Calculated properties

GGA-PBE gives L12 Fe3Ge a lowest zone-center optical phonon frequency (negative if imaginary) of 165.2 cm-1.

PBE0@PBE predicts that ordered CsCl0.5Br0.5 (R-3m, no. 166) has a calculated Eg^dir of 6.330 eV.

LDA (VWN) predicts that Zr2GeSiS2 (P-4m2) (+0.8% biaxial strain in the (001) plane) has a calculated band-gap energy of 0.00 eV.

GGA-PBEsol predicts that TiTa2NbRu4 (Cmmm, no. 65) (pressurized to 16 GPa) has a calculated band-gap energy of 0.00 eV.

PET-OMat-S+D3(BJ) (machine-learned potential) gives CdHgCu4Si2Se8 (Pm) a Hill shear modulus of 22.15 GPa and a Hill-averaged Young's modulus of 59.87 GPa.

PET-OMat-S (machine-learned potential) gives beryllium sulfate (I-4, no. 82) a V/N of 12.3 Å^3/atom. In the lab, BeSO4 (I-4) shows a volume of 11.59 Å³/atom (diffraction).

GGA-PBEsol predicts that Na6CS (P-6m2) has a formation enthalpy of 0.15 eV per atom.

GGA-PBEsol predicts that Ti2Au3In3 (Amm2, no. 38) has a density of states N(E) averaged over approximately EF ± 0.2 eV of 0.653 states/eV per atom.

r²SCAN+rVV10 predicts that CoNi3Ge2Si2 (Pm, no. 6) (uniaxially strained by +1% along [001]) has a density of states N(E) averaged over approximately EF ± 0.2 eV of 0.284 states/eV per atom.

PET-OMat-S (machine-learned potential) gives YAl2P (P6222) a lowest zone-center optical phonon frequency (negative if imaginary) of -149.7 cm-1.

GGA-PBEsol gives WCoGe (P-62m, no. 189) (-2% (10-10) biaxial strain) (remark: doubtful) an energy difference ΔE with respect to the unstrained lattice of 10.97 meV per atom.

GGA-PBEsol predicts that TaGe (I-4m2, no. 119) has a ρ of 12.04 g/cc, an average nearest-neighbour interatomic distance of 2.577 Å, an a of 4.952 Å, a unit-cell parameter c of 2.852 Å and a mean bond length between the Ta site and its 6 nearest neighbours of 2.668 Å.

HSE06@PBE gives cubic aluminum fluoride (-0.75% (111) biaxial strain) a calculated Eg^dir of 10.84 eV. When unstrained AlF3 (R-3c) is measured, the band gap is 11.0 eV (approximate value).

rev-vdW-DF2 predicts that a two-dimensional (2D) nanosheet of SrSiCS (remark: doubtful) has a density of states N(E) averaged over approximately EF ± 0.2 eV of 0.487 states/eV per atom.

rigid-ion Morse (force field) gives rhombohedral barium titanate (uniaxially strained by -4.5% along [0001]) (remark: doubtful) a V/N of 12.5 Å^3/atom. When unstrained BaTiO3 (R3m) is measured, the volume is 12.84 Å³/atom (diffraction).

PW91 gives Si3Ge2Sn (P3m1) (-2% uniaxial strain along [1-100]) a calculated band-gap energy of 0.00 eV.